{"formula": "Cu12Sb4S13", "sg": "I-43m", "experimental value": "formation enthalpy -929.8 kJ/mol, or -0.3323 eV/atom (powder, 298 K, EMF with a Cu+ solid electrolyte)", "xc": "r2SCAN0", "ΔE_f [eV atom⁻¹]": -0.37}
{"formula": "orthorhombic La₄Ni₃O₁₀", "sg": "Cmce", "xc": "r2SCANh", "ΔE_f [eV atom⁻¹]": -2.77}
{"formula": "α-quartz-type GaAsO4", "sg": "P3121", "experimental value": "formation enthalpy -240.6 kcal/mol, or -1.739 eV/atom (298 K)", "xc": "LAK", "ΔE_f [eV atom⁻¹]": -1.71}
{"formula": "FeSi-type OsSi", "sg": "P213", "experimental value": "formation enthalpy -65.2 kJ/mol (298 K)", "xc": "r2SCAN-L", "ΔE_f [eV atom⁻¹]": -0.25}
{"formula": "Pb₄Ga₄GeS₁₂", "sg": "P4̄2₁c", "xc": "LDA", "ΔE_f [eV atom⁻¹]": -0.61}
{"formula": "Hg₂SO₄", "sg": "P2/c", "experimental value": "formation enthalpy -743.1 kJ/mol, or -1.1 eV/atom (monoclinic, 298 K)", "xc": "r2SCAN0", "ΔE_f [eV atom⁻¹]": -1.09}
{"formula": "YCl₃", "sg": "C2/m", "experimental value": "formation enthalpy -975 kJ/mol", "xc": "LDA", "ΔE_f [eV atom⁻¹]": -2.49}
{"formula": "YAu3", "sg": "Pmmn", "xc": "r2SCAN0", "ΔE_f [eV atom⁻¹]": -0.74}
{"formula": "C54-TiSi₂", "experimental value": "formation enthalpy -0.62 eV/atom (orthorhombic)", "xc": "PET-OMat (a learned potential that was trained on PBE), at its own relaxed structure and not DFT's", "ΔE_f [eV atom⁻¹]": -0.55}
{"formula": "LaRh", "sg": "Cmcm", "experimental value": "formation enthalpy -113 kJ/mol (298 K, high temperature calorimetry)", "xc": "HSE06", "ΔE_f [eV atom⁻¹]": -0.85}
{"formula": "YB₄", "sg": "P4/mbm", "experimental value": "formation enthalpy -261.7 kJ/mol (UB4 type, 298 K, reaction calorimetry with Pt)", "xc": "BEEF-vdW, with its ensemble's spread", "ΔE_f [eV atom⁻¹]": -0.60}
{"formula": "NdAlO₃ perovskite", "sg": "R3̄c", "experimental value": "formation enthalpy -1794.1 kJ/mol (perovskite, 298 K)", "xc": "revPBE+D3", "ΔE_f [eV atom⁻¹]": -3.26}
{"formula": "YAg2", "sg": "I4/mmm", "experimental value": "formation enthalpy -79.8 kJ/mol (high-temperature direct synthesis calorimetry)", "xc": "PET-MAD (a learned potential that was trained on r2SCAN), at its own relaxed structure and not DFT's", "ΔE_f [eV atom⁻¹]": -0.31}
{"formula": "LuIr2", "sg": "Fd-3m", "xc": "r2SCAN+rVV10", "ΔE_f [eV atom⁻¹]": -0.86}
{"formula": "Cr2SiO4", "sg": "Fddd", "xc": "vdW-DF2", "ΔE_f [eV atom⁻¹]": -2.25}
{"formula": "TlBiTe₂", "sg": "R3̄m", "xc": "r2SCAN, corrected for spin-orbit coupling", "ΔE_f [eV atom⁻¹]": -0.27}